Simulation summary

Crystal; Space group; System; lab value; Functional; Remark; Result
tetragonal PdCuAu6; I4/mmm; -; -; EAM (force field); -; mean atomic volume 16.1 Å³ per atom
orthorhombic ordered Sc0.875Al0.125N; Imm2; under 8 GPa; -; r²SCAN; -; "crystallographic density Dx 3.764 g/cm^3; average nearest-neighbor distance 2.070 Å; avg. NN distance at the Sc site (4 neighbors) 2.123 Å"
monoclinic Ru6Cu2IrCo6; Cm; under uniaxial strain of +1.6% in the [001] direction, other dimensions fixed; -; HISS; not the ground state; "N(E) within ~0.4 eV of EF 0.424 states/eV per atom; degree of spin polarisation around EF -28.94 %; maximum atom-resolved spin moment 2.412 μB"
trigonal VTi2Si2C5; P3m1; -; -; SOGGA11; -; mean atomic volume 11.7 Å³ per atom
monoclinic Fe3Ni7; C2/m; -; -; r²SCAN; -; "length of lattice vector a 12.76 Å; b-axis length 3.534 Å; unit-cell parameter c 4.964 Å; crystallographic density Dx 8.781 g/cm^3; average nearest-neighbor distance 2.463 Å; lattice angle β of the conventional cell 102.1 degrees"
monoclinic SiS; C2/m; -; -; r2SCAN+rVV10; -; mean atomic volume 23.7 Å³ per atom
trigonal MgHg5S3Te3; P3m1; -; -; PBEsol; -; formation energy per atom -0.25 eV atom⁻¹
rhombohedral Co4NiPd3; R-3m; -; -; r²SCAN; -; magnetic moment per atom 1.16 μB per atom
ZrTi2PtSi4; Pm; +1.6% biaxial strain in the (001) plane; -; HSE06; -; N(E) within ~0.2 eV of EF 0.269 states/eV per atom
marcasite FeS2; Pnnm; -; volume 13.61 Å³/atom (diffraction); PET-OMAD-S+D3(BJ) (machine-learned potential); -; mean atomic volume 12.7 Å³ per atom
CaMnAsH; P4/nmm; at 10 GPa; -; PBEsol; -; "N(E) within ~0.2 eV of EF 0.333 states/eV per atom; degree of spin polarisation around EF -23.45 %; maximum atom-resolved spin moment 1.700 μB; magnetocrystalline anisotropy energy (positive for an easy axis) 0.070 meV/atom; K_MCA (> 0 for an easy axis) 0.867 MJ/m³; orbital magnetic moment of the most magnetic element 0.027 μB"
orthorhombic AgAu2Pb; Cmc21; biaxial ε∥ = -2.25%, (100) plane; -; MACE-MPA-0 (machine-learned potential); -; mean atomic volume 21.9 Å³ per atom
trigonal Hf2Sn3S4Se6; P3m1; -; -; rev-vdW-DF2; -; directional harmonic mean hole mass ⟨1/mh*⟩⁻¹ 0.278 m_0
tetragonal CdSiP2; I-42d; +1.5% (001) biaxial strain, out-of-plane dimension fixed; -; MACE-MPA-0 (machine-learned potential); -; "strain-induced change in total energy 5.569 meV/atom; mean in-plane stress σ∥ (positive = tensile) 2.608 GPa"
triclinic Hg2SiTe4; P1; -; -; HSE06; doubtful: it includes the strain energy of another functional's geometry; energy per atom referenced to the I-4 atomic arrangement 39.66 meV/atom
orthorhombic ordered Sn0.3Ge0.4Si0.3; Imm2; -; -; HSE06; -; mean atomic volume 25.3 Å³ per atom